Calculated properties

- trigonal CaYCu2Ge2 (P-3m1, #164): DFT-r2SCAN unit cell dimension a 4.151 Å, cell length c 7.990 Å
- monoclinic NbPt2Se3Te3 (Cm, #8): r²SCAN+rVV10 DOS within ~0.4 eV of EF 0.511 states/eV per atom
- trigonal HgBi2 (10-11) (P-3m1, #164), 9.4 Å film: r²SCAN+D4 DOS within ~0.2 eV of EF 0.204 states/eV per atom
- rhombohedral Sc3CF3 (R-3, #148), free-standing 2D crystal, 1 layer: r²SCAN+D3(BJ)-ATM ΔEf -2.69 eV/atom
- monoclinic LaCO (C2/m, #12), P_C, 1 in 8: MACE-MPA-0 (machine-learned potential) energy of substitution 0.78 eV
- hexagonal Nb3Se4 (P6_3/m, #176), Pd_Nb, 1 in 12: DFT-PBEsol energy of substitution 1.78 eV
- monoclinic Mn2Ni4Zn3 (001) (C2/m, #12), 7.4 Å film: MACE-MPA-0 (machine-learned potential) surface energy per unit area 1.41 J/m2
- tetragonal Hf3Rh2Co (P4/mmm, #123): DFT-PBEsol bulk elastic modulus 188 GPa
- YAlC (Cmcm), (110) surface, 13.0 Å film: HISS WF 3.19 eV
- Ta2AuAl (P4mm): EAM (force field) (remark: doubtful: it relaxed to a cell whose proportions differ from the given one's by over 8%; without LO-TO splitting) highest-frequency Γ mode without LO–TO splitting 192 1/cm
- monoclinic CdGa4P4S (Cm, #8), Ge_Ga (site 2 of 4), 1 in 12: DFT-r2SCAN energy of substitution 1.87 eV
- LiCd2GaTe4 (I-42m): PBEsol+D3(BJ) bulk elastic modulus 40 GPa
- monoclinic KNaTl2O2 (010) (Cm, #8), 5.3 Å film: DFT-r2SCAN electron affinity 2.40 eV
- rhombohedral Cu4BiP10 (R3m, #160), Sn_Bi, 1 in 4: DFT-PBEsol DOS within ~0.4 eV of EF 0.149 states/eV per atom
- orthorhombic WRh5 (Amm2, #38), v_Rh (q = 0) (site 2 of 5), 36-atom cell, W-rich: PET-OMAD-S (machine-learned potential) defect formation enthalpy ΔHf 1.86 eV
- tetragonal ScHfAs (P4/nmm, #129): EV93 DOS within ~0.4 eV of EF 0.750 states/eV per atom
- Pb6S4SeTe (Cm): DSH calculated largest Eg near the Fermi energy 1.323 eV, calculated energy of the lowest unoccupied state relative to the highest occupied state 1.323 eV
- triclinic Zr3TiMo2N6 (P-1, #2), v_N (q = 0) (next to 1 Mo, 2 Ti and 3 Zr), 36-atom cell, from the pure elements: DFT-r2SCAN defect formation enthalpy ΔHf 3.64 eV
- α-cristobalite GeO2 (P4_12_12, #92): GW (G0W0 from r²SCAN) calculated largest Eg near the Fermi energy 6.425 eV, calculated energy of the lowest unoccupied state relative to the highest occupied state 6.425 eV; vs measured: GeO2 (rutile, P42/mnm): band gap 4.68 eV (10 K, optical absorption)
- orthorhombic YLuInSc3Pd6 (Imm2, #44): DFT-PBEsol bulk elastic modulus 118 GPa
- trigonal RbLiHgF6 (P312, #149), Hg_i (q = 0), 27-atom cell, from the pure elements: DFT-PBEsol defect formation enthalpy ΔHf -4.22 eV
- stannite Cu2HgSnSe4 (I-42m), Pt substituting for Sn, 1 in 4: r²SCAN-L energy of substitution 1.54 eV
- hexagonal MnAl5 (P6_322, #182): DFT-PBEsol unit cell dimension a 4.756 Å, cell length c 8.667 Å, calculated density 3.714 g/cm3, mean nearest-neighbour (NN) spacing 2.676 Å, separation of the closest pair of atoms 2.667 Å
- RbEuS2 (R-3m): PBEsol+SOC magnetic moment per atom 1.49 μB per atom